Simulation summary

DFT (r2SCAN) gives Bi2SiO5 (Cmc21) a volume of 14 Å³/atom.
DFT (PBE) gives Ba2AsBr (R-3m) a volume of 39 Å³/atom.
DFT (r2SCAN) gives O₄PdSb (I4₁md, #109) a formation energy of -1.1 eV/atom.
r²SCAN+rVV10 gives FeGe₂HfRu₄ (R3̄m, #166) a formation energy of -0.5 eV/atom.
DFT (r2SCAN) gives half-Heusler AlLiSi a density of 1.99 g/cm³, an energy above competing phases of -115 meV/atom and a cohesive energy of 3.53 eV/atom.
r²SCAN+U predicts that Cr₂O₁₀V₇ (P1̄, #2) has a formation energy of -2.2 eV/atom.
hybrid DFT (HSE06) gives TlI (I4/m) a calculated least direct gap of 2.69 eV. In the lab, TlI (Cmcm) shows a band gap of 2.79 eV.
r²SCAN+rVV10 gives CsTaCl6 (P4/nmm) a volume of 32 Å³/atom.
DFT (r2SCAN) predicts that SrLu2ZnO5 (Cmcm) has a magnetic moment of 0.0 μB/atom.
DFT (r2SCAN) predicts that NaGa2H7 (P21) has a density of 1.95 g/cm³, an energy above competing phases of 50 meV/atom and a cohesive energy of 2.36 eV/atom.
rev-vdW-DF2 predicts that AsSc₂Se₂Tl (P3̄m1, #164) has a density of 6.12 g/cm³ and an energy above competing phases of 7 meV/atom.
hybrid DFT (HSE06) predicts that Li2MgSiSe4 (Pc) has a calculated band gap of 3.8 eV.
r²SCAN+rVV10 with independent particles and HSE06's gap, at 589 nm gives KScSe₂ (R3̄m, #166) (gap: HSE06, wavelength: 589, thickness: 500) a refractive index at 589 nm, if that lies below the direct gap of 2.57 and a birefringence at 589 nm, if that lies below the direct gap of 0.264.
r²SCAN+U fit to orders, Monte Carlo gives La2CoMnO6 (R-3) a Curie temperature by the fit to orders of 241 K. Experimentally, La2CoMnO6 (double perovskite, P21/c) has a Curie temperature of 226 K.
r²SCAN0 gives nitratine (NaNO3) (R-3c) a calculated least direct gap of 6.74 eV, a density of 2.35 g/cm³ and an energy above competing phases of -242 meV/atom. Measurements on it find a density of 2.26 g/cm³ (293 to 298 K).
DFT (r2SCAN) predicts that I₃La (P2₁/m, #11) has a formation energy of -1.8 eV/atom. In the lab, I3La (Cmcm) shows a formation enthalpy of -699 kJ/mol (298 K).
DFT (PBE) predicts that B20 GeRh has a volume of 15 Å³/atom. Measurements on GeRh (Pnma) find a volume of 15.01 Å³/atom (diffraction).
r²SCAN+rVV10 gives BaKSb₄Zn₂ (P4mm, #99) a volume of 30 Å³/atom.
rev-vdW-DF2 gives Au₃ClI₂ (Cmme, #67) a density of 8.17 g/cm³ and an energy above competing phases of 21 meV/atom.
DFT (r2SCAN) predicts that As₂Cs₂Ni (P4/mmm, #123) has a density of 4.40 g/cm³, an energy above competing phases of 119 meV/atom, a cohesive energy of 2.78 eV/atom and a states at Fermi level of 0.01 per eV per atom.
a learned potential, on a structure that the potential relaxed and DFT didn't predicts that C₆H₄Cl (P1̄, #2) has a volume by a learned potential, on a structure that it relaxed and DFT didn't of 10.58 Å³ per atom, a formation energy by a learned potential, on a structure that it relaxed and DFT didn't of 0.052 eV per atom and an energy above rivals by a learned potential, on a structure that it relaxed and DFT didn't of 253 meV per atom. Experimentally, it has a volume of 10.75 Å³/atom (125 K, diffraction).
hybrid DFT (HSE06) gives telluronevskite (Bi₃Se₂Te) (P3̄m1, #164) a calculated band gap of 0.0 eV.
DFT (PBEsol) gives Na₂AcCmPo₄ (I4̄m2, #119) a PBEsol gap of the bands other than f, at the valence in the Hubbard-I limit of 1.1 eV.
r²SCAN+U predicts that K2CuCrF6 (Fm-3m) has a volume of 14 Å³/atom.